Simulation summary

crystal & symmetry & system & functional & result & experiment \\
\hline
orthorhombic SrAl$_{2}$O$_{4}$ & Pnma, No. 62 & at 5 gigapascals & rigid-ion Morse (force field) & V/N 10 Å^3/atom & SrAl2O4 (P21) at ambient pressure: volume = 13.71 Å³/atom (diffraction) \\
tetragonal ScInN$_{2}$ & P$\bar{4}$m2, No. 115 & - & sX-LDA & calculated bandgap 1.9 eV & - \\
monoclinic Au$_{2}$HgSiS$_{2}$Se$_{2}$ & C2, No. 5 & - & PET-OMAD-S+D3(BJ) (machine-learned potential) & V/N 21 Å^3/atom & - \\
monoclinic Cd$_{2}$SnSeS$_{3}$ & Cm, No. 8 & - & PET-OMat-S (machine-learned potential) & ΔH$_{f}$ -0.5 eV/atom & - \\